In the lab, NbO2 (I41/a) shows a volume of 11.69 Å³/atom (diffraction). We ran r²SCAN on distorted-rutile niobium(IV) oxide (space group I4₁/a) and found that its average volume per atom is 11.8 A^3/atom. We ran r²SCAN on ThPd2Si2 (space group I4/mmm) and found that its average volume per atom is 17.9 A^3/atom. We ran r²SCAN on La₂C₂Cl (space group P3₁21) and found that its average volume per atom is 20.9 A^3/atom. We ran r²SCAN on Cd₉Mg₈K₂ (space group R-3m) and found that its average volume per atom is 24.3 A^3/atom. When YHBr (space group R-3m) is calculated with PBE, the average volume per atom is 22.6 A^3/atom. In experiments on IrLuGe (Pnma), the volume is 17.65 Å³/atom (diffraction). When IrLuGe (space group Pnma) is calculated with r²SCAN, the average volume per atom is 17.8 A^3/atom. We ran rev-vdW-DF2 on Sn₅AgSb₃P (space group R3m) and found that its average volume per atom is 26.8 A^3/atom. We ran r²SCAN on BaZn2F6 (space group P-31m) and found that its average volume per atom is 15.4 A^3/atom. When KBi2O2F3 (space group P4/nmm) is calculated with r²SCAN, the average volume per atom is 15.7 A^3/atom. When Mg3Sb (space group I4/mmm) is calculated with r²SCAN, the average volume per atom is 22.6 A^3/atom. When PbGeO3 (P2/c) is measured, the volume is 15.95 Å³/atom (diffraction). When lead metagermanate (PbGeO₃) (space group R-3) is calculated with HSE06, the average volume per atom is 17.6 A^3/atom. When Al2Zn2La (I4/mmm) is measured, the volume is 20.29 Å³/atom (diffraction). We ran r²SCAN on Al₂Zn₂La (space group I4/mmm) and found that its average volume per atom is 19.8 A^3/atom.